{"compound": "F₅Ni₂", "space_group": "C2/c", "method": "r2SCAN+U", "current spin polarization along the optimal direction [%]": 0.0, "maximal altermagnetic spin-splitting energy [eV]": 0.00, "mean altermagnetic spin-splitting energy ⟨ΔE⟩ [eV]": 0.000, "stabilization energy of the best altermagnetic state over the best non-altermagnetic state [meV per magnetic atom]": -6.2}
{"compound": "CrF₆KV", "space_group": "I4̄m2", "method": "r2SCAN+U", "heat of formation [eV atom⁻¹]": -3.02}
{"compound": "CuCdPS4", "space_group": "Pna21", "method": "r²SCAN", "crystal density [g/cm^3]": 3.84, "energy relative to competing phases [meV atom⁻¹]": 7, "cohesive energy E_c [eV atom⁻¹]": 3.35}
{"compound": "BaS₂Zn", "space_group": "P3₁21", "method": "HSEsol", "theoretical smallest direct gap [eV]": 3.85, "crystal density [g/cm^3]": 4.20, "energy relative to competing phases [meV atom⁻¹]": 60}
{"compound": "FeNaO₈Se₂", "space_group": "C2/m", "method": "r2SCAN+U", "heat of formation [eV atom⁻¹]": -1.20}
{"compound": "Ir₉Nb₅Pd₂Re₄", "space_group": "P4/mmm", "method": "r²SCAN", "mean atomic volume [Å^3/atom]": 15.1}
{"compound": "HMn₂NaO₄", "space_group": "P1̄", "method": "r2SCAN+U+rVV10", "max. atomic moment [μB]": 3.29, "spontaneous magnetization [T]": 0.00, "energy by which FM order is favored over the best competing order [meV per magnetic atom]": -48.9}
{"compound": "BiIrTe", "space_group": "P2₁3", "method": "r2SCAN+D4", "net magnetization [Bohr magnetons per atom]": 0.00}
{"compound": "ScThS3", "space_group": "Cmcm", "method": "r²SCAN", "net magnetization [Bohr magnetons per atom]": 0.00}
{"compound": "CrNaO₆Tc₂", "space_group": "Cm", "method": "HSE06", "theoretical smallest direct gap [eV]": 2.90, "crystal density [g/cm^3]": 4.51}
{"compound": "rhombohedral La₂MnNiO₆", "method": "PBE", "max. atomic moment [μB]": 2.55, "spontaneous magnetization [T]": 0.49, "energy by which FM order is favored over the best competing order [meV per magnetic atom]": 14, "experiment": "La2MnNiO6 (P21/c): saturation moment per atom 0.424 μB (polycrystal, magnetisation at 5 K and 5 T); La2MnNiO6 (double perovskite): ordered moment 3 μB (ceramic, for Mn, neutron diffraction)"}
{"compound": "N₄ThTi₂", "space_group": "P2₁/m", "method": "r²SCAN", "crystal density [g/cm^3]": 6.95, "energy relative to competing phases [meV atom⁻¹]": 40, "cohesive energy E_c [eV atom⁻¹]": 6.64}